| compound | space group | method | result | lab value |
|---|---|---|---|---|
| Sr2Co2O5 | Ima2 | HSE06+D3 | isotropic modulus of rigidity 56.8 GPa; isotropic Young's modulus 148 GPa; ν_iso 0.299; C11 188 GPa; C12 101 GPa; C13 83.0 GPa | - |
| Tl₂O (thallium(I) oxide) | R3̄m, #166 | BEEF-vdW | heat of formation -0.6 eV atom⁻¹ | formation enthalpy = -167 kJ/mol (298 K, Kubaschewski thermochemical tables) |